First-principles data

r²SCAN+D3(BJ) predicts that S [P3221] (+1.5% biaxial strain in the (0001) plane) has a cell volume per atom of 24.5 A^3/atom. As measured, unstrained S (Fddd) has a volume of 25.32 Å³/atom (diffraction).

DFT-PBE gives Al [Im-3m] a cell volume per atom of 16.9 A^3/atom. In experiments on Al (Fm-3m), the volume is 16.60 Å³/atom (diffraction).

PBE+U predicts that tetragonal SrEu2C18 [P4/mmm] has a cell volume per atom of 12.9 A^3/atom.

PET-OMat-S (machine-learned potential) gives orthorhombic ordered NiGe0.5Si0.5 [Pmn21] (+1.2% axial strain in the [001] direction) a cell volume per atom of 12.9 A^3/atom.